According to MS1, Ga₂MgTe₄ (I4̄, No. 82) has a volume of 33.1 A^3/atom. At the PET-OMat-S (machine-learned potential) level, TiCu2Al (Fm-3m) (-1.6% biaxial strain in the (001) plane) shows a volume of 13.5 A^3/atom. In experiments on unstrained TiCu2Al (Fm-3m), the volume is 13.66 Å³/atom (diffraction). At the MS2 level, gallium tantalate (Cmmm, No. 65) (+2% strain applied along the [010] axis) shows a theoretical direct gap E_g,dir of 2.269 eV. According to r2SCAN+D3(BJ)-ATM, NbHf₃CN₃ (Amm2, No. 38) has a volume of 11.5 A^3/atom. At the PET-OMAD-S (machine-learned potential) level, Ba2Sr2Cd4Si3Ge (I4mm) shows a volume of 26.3 A^3/atom. According to GGA-PBEsol, Na2InBiCl6 (R3) has a lowest ω_opt(Γ) (< 0 if imaginary) of 47.12 cm-1, an orientationally averaged electronic relative permittivity ε_r,∞ of 3.772, a zero-frequency electronic refractive index (directional average) of 1.942 and an optical birefringence (extraordinary minus ordinary) of 0.014. At the LMBJ level, TiGe₃C₄ (P3m1, No. 156) shows an electron band mass of 0.62 m_0. At the GGA-PBEsol level, TiTaGe₂Si₂ (C2, No. 5) shows a compression modulus of 159 GPa.